{"compound": "Hf3S3SeTe2", "space_group": "P31m", "method": "r²SCAN+D3(BJ)", "lattice parameter a [Å]": 6.516, "unit cell dimension c [Å]": 6.328, "calculated density [g/cm³]": 6.893, "⟨d_NN⟩ [Å]": 2.630}
{"compound": "In5N4P", "space_group": "R3m", "system": "at 5 GPa", "method": "DFT-r2SCAN", "lattice parameter a [Å]": 3.585, "unit cell dimension c [Å]": 44.92, "calculated density [g/cm³]": 6.585, "⟨d_NN⟩ [Å]": 2.172, "shortest center-to-vertex distance in the P coordination polyhedron [Å]": 2.424, "longest P bond length in the first coordination shell [Å]": 2.519}
{"compound": "Al6P5As", "space_group": "P3m1", "system": "at 1 GPa", "method": "DFT-r2SCAN", "lattice parameter a [Å]": 3.879, "unit cell dimension c [Å]": 19.00, "calculated density [g/cm³]": 2.627, "⟨d_NN⟩ [Å]": 2.366, "shortest center-to-vertex distance in the As coordination polyhedron [Å]": 2.405, "longest As bond length in the first coordination shell [Å]": 2.441}
{"compound": "SrCa5Se6", "space_group": "C2/m", "method": "DFT-r2SCAN", "lattice parameter a [Å]": 7.342, "length of lattice vector b [Å]": 12.72, "unit cell dimension c [Å]": 7.341, "calculated density [g/cm³]": 3.916, "⟨d_NN⟩ [Å]": 2.957, "conventional unit cell angle β [deg]": 109.5}
{"compound": "ordered Ba0.5Sr0.5GaAl", "space_group": "P4mm", "method": "DFT-r2SCAN", "lattice parameter a [Å]": 4.445, "unit cell dimension c [Å]": 8.040, "calculated density [g/cm³]": 4.373, "⟨d_NN⟩ [Å]": 2.913}
{"compound": "SmNi2P2", "space_group": "Fmmm", "method": "DFT-PBEsol", "lattice parameter a [Å]": 5.469, "length of lattice vector b [Å]": 5.475, "unit cell dimension c [Å]": 9.395, "calculated density [g/cm³]": 7.785, "⟨d_NN⟩ [Å]": 2.404, "shortest center-to-vertex distance in the Ni coordination polyhedron [Å]": 2.260}
{"compound": "NiGaO3", "space_group": "P63/mmc", "system": "-0.5% biaxial strain in the (11-20) plane", "method": "DFT-PBEsol", "lattice parameter a [Å]": 3.126, "unit cell dimension c [Å]": 11.54, "calculated density [g/cm³]": 5.971, "⟨d_NN⟩ [Å]": 1.918, "shortest center-to-vertex distance in the O coordination polyhedron [Å]": 1.809, "longest O bond length in the first coordination shell [Å]": 2.018}
{"compound": "Y2Sc2Ge2N", "space_group": "I4/mmm", "method": "DFT-r2SCAN", "lattice parameter a [Å]": 4.298, "unit cell dimension c [Å]": 15.13, "calculated density [g/cm³]": 5.073, "⟨d_NN⟩ [Å]": 2.488}
{"compound": "TiPt2Se4Te2", "space_group": "P-3m1", "method": "r²SCAN+rVV10", "lattice parameter a [Å]": 3.792, "unit cell dimension c [Å]": 16.69, "calculated density [g/cm³]": 8.060, "⟨d_NN⟩ [Å]": 2.587}
{"compound": "Al4CO4", "space_group": "Cmc2_1", "system": "-0.5% (001) biaxial strain", "method": "DFT-r2SCAN", "lattice parameter a [Å]": 5.709, "length of lattice vector b [Å]": 8.496, "unit cell dimension c [Å]": 9.134, "calculated density [g/cm³]": 2.758, "⟨d_NN⟩ [Å]": 1.796, "shortest center-to-vertex distance in the C coordination polyhedron [Å]": 1.893, "experiment": "Al4CO4 (Cmc21): a = 5.76, b = 8.537, c = 9.121 Å (diffraction, on the paper's own axes)"}
{"compound": "BP", "space_group": "R-3m", "method": "DFT-r2SCAN", "lattice parameter a [Å]": 3.209, "unit cell dimension c [Å]": 15.71, "calculated density [g/cm³]": 2.971, "⟨d_NN⟩ [Å]": 1.867, "experiment": "BP (sphalerite, F-43m): density 2.97 g/cm³ (theoretical (X-ray) density)"}
{"compound": "ordered Ga0.5Al0.5N", "space_group": "R3m", "system": "+2.4% (0001) biaxial strain", "method": "DFT-PBEsol", "lattice parameter a [Å]": 3.215, "unit cell dimension c [Å]": 30.47, "calculated density [g/cm³]": 4.556, "⟨d_NN⟩ [Å]": 1.925, "shortest center-to-vertex distance in the Ga coordination polyhedron [Å]": 1.952, "longest Ga bond length in the first coordination shell [Å]": 1.965}
{"compound": "tetragonal copper nitroprusside (FeCuC5N6O)", "system": "+1.2% (001) biaxial strain", "method": "DFT-HSE06", "lattice parameter a [Å]": 7.188, "unit cell dimension c [Å]": 10.99, "calculated density [g/cm³]": 1.635, "⟨d_NN⟩ [Å]": 1.242, "longest N bond length in the first coordination shell [Å]": 1.152, "out-of-plane strain ε_⊥ for the (001) orientation [%]": -0.342}
{"compound": "wurtzite BeTe", "system": "-0.75% (11-20) biaxial strain", "method": "DFT-r2SCAN", "lattice parameter a [Å]": 3.970, "unit cell dimension c [Å]": 6.541, "calculated density [g/cm³]": 5.054, "⟨d_NN⟩ [Å]": 2.437, "shortest center-to-vertex distance in the Te coordination polyhedron [Å]": 2.437, "longest Te bond length in the first coordination shell [Å]": 2.446, "experiment": "unstrained BeTe (F-43m): density 5.09 g/cm³"}
{"compound": "Sn6SiO8", "space_group": "F-43m", "system": "at 2.5 GPa", "method": "DFT-HSE06", "lattice parameter a [Å]": 10.20, "calculated density [g/cm³]": 5.440, "⟨d_NN⟩ [Å]": 1.929, "shortest center-to-vertex distance in the Si coordination polyhedron [Å]": 1.639, "longest Si bond length in the first coordination shell [Å]": 1.639, "volume change [%]": -5.166}
{"compound": "ZrAg5O3", "space_group": "P31m", "method": "DFT-r2SCAN", "lattice parameter a [Å]": 5.406, "unit cell dimension c [Å]": 5.455, "calculated density [g/cm³]": 8.161, "⟨d_NN⟩ [Å]": 2.240}
{"compound": "HfTi2O", "space_group": "Cmmm", "method": "DFT-r2SCAN", "lattice parameter a [Å]": 4.629, "length of lattice vector b [Å]": 8.332, "unit cell dimension c [Å]": 3.008, "calculated density [g/cm³]": 8.310, "⟨d_NN⟩ [Å]": 2.139}
{"compound": "LaCoNiAs2", "space_group": "I-4m2", "method": "DFT-PBEsol", "lattice parameter a [Å]": 4.060, "unit cell dimension c [Å]": 10.10, "calculated density [g/cm³]": 8.106, "⟨d_NN⟩ [Å]": 2.503, "shortest center-to-vertex distance in the La coordination polyhedron [Å]": 3.184, "longest La bond length in the first coordination shell [Å]": 3.240}
{"compound": "CrB-type CaSi", "system": "-2% axial strain in the [100] direction", "method": "DFT-r2SCAN", "lattice parameter a [Å]": 4.454, "length of lattice vector b [Å]": 10.75, "unit cell dimension c [Å]": 3.918, "calculated density [g/cm³]": 2.414, "⟨d_NN⟩ [Å]": 2.753, "shortest center-to-vertex distance in the Si coordination polyhedron [Å]": 2.445, "experiment": "CaSi (Cmcm): a = 4.59, b = 10.795, c = 3.91 Å (diffraction, on the paper's own axes); unstrained CaSi (Cmcm): density 2.386 g/cm³ (X-ray)"}
{"compound": "B19 WIr", "space_group": "Pmma", "system": "-1.5% (010) biaxial strain", "method": "DFT-r2SCAN", "lattice parameter a [Å]": 4.390, "length of lattice vector b [Å]": 2.791, "unit cell dimension c [Å]": 4.754, "calculated density [g/cm³]": 21.44, "⟨d_NN⟩ [Å]": 2.696, "shortest center-to-vertex distance in the Ir coordination polyhedron [Å]": 2.696, "experiment": "WIr (Pmma): a = 4.452, b = 2.76, c = 4.811 Å (diffraction, on the paper's own axes)"}
{"compound": "TaMoVCrC2", "space_group": "P4mm", "method": "DFT-r2SCAN", "lattice parameter a [Å]": 3.102, "unit cell dimension c [Å]": 7.135, "calculated density [g/cm³]": 9.769, "⟨d_NN⟩ [Å]": 2.023, "shortest center-to-vertex distance in the Ta coordination polyhedron [Å]": 2.151, "longest Ta bond length in the first coordination shell [Å]": 2.193}
{"compound": "CuInGa4Se8", "space_group": "P-42m", "method": "DFT-r2SCAN", "lattice parameter a [Å]": 5.490, "unit cell dimension c [Å]": 11.46, "calculated density [g/cm³]": 5.237, "⟨d_NN⟩ [Å]": 2.437}
{"compound": "ScZrIr2", "space_group": "C2/m", "method": "DFT-r2SCAN", "lattice parameter a [Å]": 6.274, "length of lattice vector b [Å]": 7.001, "unit cell dimension c [Å]": 3.137, "calculated density [g/cm³]": 12.55, "⟨d_NN⟩ [Å]": 2.825, "mean bond length at the Zr site for 14-fold coordination [Å]": 3.011}
{"compound": "MgAl2Se4", "space_group": "I-42m", "method": "DFT-r2SCAN", "lattice parameter a [Å]": 5.458, "unit cell dimension c [Å]": 11.85, "calculated density [g/cm³]": 3.707, "⟨d_NN⟩ [Å]": 2.431}
{"compound": "ordered Si0.5Ge0.5", "space_group": "Pmma", "system": "at 3 GPa", "method": "DFT-r2SCAN", "lattice parameter a [Å]": 3.879, "length of lattice vector b [Å]": 3.885, "unit cell dimension c [Å]": 5.480, "calculated density [g/cm³]": 4.051, "⟨d_NN⟩ [Å]": 2.359, "shortest center-to-vertex distance in the Ge coordination polyhedron [Å]": 2.375}
{"compound": "ordered SiS0.5Se1.5", "space_group": "Cm", "method": "r²SCAN+D3(BJ)", "lattice parameter a [Å]": 11.35, "length of lattice vector b [Å]": 5.751, "unit cell dimension c [Å]": 5.803, "calculated density [g/cm³]": 3.308, "⟨d_NN⟩ [Å]": 2.209, "conventional unit cell angle β [deg]": 120.5}
{"compound": "ordered BeHg2Te0.5Se2.5", "space_group": "Cm", "method": "DFT-r2SCAN", "lattice parameter a [Å]": 7.246, "length of lattice vector b [Å]": 12.36, "unit cell dimension c [Å]": 6.844, "calculated density [g/cm³]": 7.276, "⟨d_NN⟩ [Å]": 2.395, "conventional unit cell angle β [deg]": 90.72}
{"compound": "ZrAgGa2", "space_group": "P4/mmm", "system": "at 1.5 GPa", "method": "DFT-r2SCAN", "lattice parameter a [Å]": 4.191, "unit cell dimension c [Å]": 3.937, "calculated density [g/cm³]": 8.132, "⟨d_NN⟩ [Å]": 2.875, "shortest center-to-vertex distance in the Ag coordination polyhedron [Å]": 2.875, "longest Ag bond length in the first coordination shell [Å]": 2.963}
{"compound": "CuTi2As3", "space_group": "P-4m2", "method": "DFT-r2SCAN", "lattice parameter a [Å]": 3.534, "unit cell dimension c [Å]": 7.727, "calculated density [g/cm³]": 6.608, "⟨d_NN⟩ [Å]": 2.573}
{"compound": "h-BN", "system": "-2.4% (0001) biaxial strain", "method": "r²SCAN+rVV10", "lattice parameter a [Å]": 2.442, "unit cell dimension c [Å]": 6.460, "calculated density [g/cm³]": 2.470, "⟨d_NN⟩ [Å]": 1.410, "shortest center-to-vertex distance in the N coordination polyhedron [Å]": 1.410, "longest N bond length in the first coordination shell [Å]": 1.410, "experiment": "unstrained BN (hexagonal, P63/mmc): density 2.25 g/cm³ (theoretical); unstrained BN (hexagonal, graphite-like, P63/mmc): a = 2.504, c = 6.674 Å"}
{"compound": "TaWS3Te", "space_group": "P3m1", "system": "+1% axial strain in the [1-100] direction", "method": "r²SCAN+D3(BJ)", "lattice parameter a [Å]": 3.357, "unit cell dimension c [Å]": 12.63, "calculated density [g/cm³]": 7.981, "⟨d_NN⟩ [Å]": 2.490, "shortest center-to-vertex distance in the Ta coordination polyhedron [Å]": 2.466, "longest Ta bond length in the first coordination shell [Å]": 2.480}
{"compound": "AgGa3As2Se2", "space_group": "P-4m2", "system": "+1.2% biaxial strain in the (110) plane", "method": "DFT-HSE06", "lattice parameter a [Å]": 4.006, "unit cell dimension c [Å]": 12.14, "calculated density [g/cm³]": 5.326, "⟨d_NN⟩ [Å]": 2.488, "shortest center-to-vertex distance in the Se coordination polyhedron [Å]": 2.461, "longest Se bond length in the first coordination shell [Å]": 2.680}